Computed values

Q: What does PBEsol+D3(BJ) give for Br (space group C2/m, monoclinic) (remark: doubtful: it relaxed to a cell whose proportions differ from the given one's by over 8%)?
A: The volume is 29.1 Å³ per atom.
In the lab, Br (Cmce) shows a volume of 33.99 Å³/atom (250 K, diffraction).

Task: estimate the PET-OMAD-S (machine-learned potential) result for In2B2PSb3 (space group R3m, rhombohedral) (remark: without LO-TO splitting).
Answer: top optical phonon 726 cm⁻¹

Q: What does LAK give for orthorhombic NiSi (space group Pnma, orthorhombic)?
A: The density of states within about 0.2 eV of the Fermi level is 0.265 states/eV per atom.

Task: estimate the DFT-PBEsol result for CaSb (space group P63/mmc, hexagonal) (+1.5% (0001) biaxial strain) (remark: doubtful: the k-mesh, or the interpolation on it, may be too coarse).
Answer: energy relative to the unstrained cell 3.914 meV/atom and mean in-plane stress, positive in tension 1.342 GPa

Q: What does r2SCAN+D3(BJ) give for WTaS4 (space group P-6m2, hexagonal)?
A: The energy of formation is -1.10 eV per atom.

Q: What does r2SCAN+rVV10 give for C4H9N7 (space group P21/m, monoclinic) (at 6 GPa) (remark: doubtful)?
A: The hole mass (harmonic mean over directions) is 5.094 m_e.

Task: estimate the DFT-r2SCAN result for LaPtGe2 (space group Cmcm, orthorhombic).
Answer: lattice constant a 4.418 Å, lattice constant b 17.30 Å, lattice constant c 4.429 Å, density 9.405 g/cm³, mean distance to the nearest neighbour 2.692 Å and shortest distance from Ge to its first shell of neighbours 2.472 Å
When LaPtGe2 (Cmcm) is measured, a = 4.377, b = 17.186, c = 4.394 Å (X-ray diffraction, on the paper's own axes).

Task: estimate the DFT-PBEsol result for Sr2Pt3AuSn4 (space group P-4m2, tetragonal).
Answer: volume 23.1 Å³ per atom